Computed values

HLE17 predicts that LaCo (P63/mmc) (-1% biaxial strain in the (0001) plane) (remark: doubtful) has a net magnetic moment μ of 0.11 μ_B/atom.
rSCAN gives orthorhombic Li2MnAlO4 (lithium manganese aluminum oxide) (Pmn2_1) a net magnetic moment μ of 0.50 μ_B/atom.
HSE06 hybrid DFT gives rhombohedral Gd2C (gadolinium carbide) (R-3m) (ε = -3% along [0001], all other strain components zero) a net magnetic moment μ of 5.16 μ_B/atom. Experiment gives unstrained Gd2C (anti-CdCl2-type layered rhombohedral, R-3m) a saturation moment per atom of 5.2 μB (single crystal, 2 K, vibrating sample magnetometry).
LDA (VWN) gives tetragonal Cr3FeAl4 intermetallic (P4/mmm) (remark: not the ground state) a net magnetic moment μ of 1.00 μ_B/atom.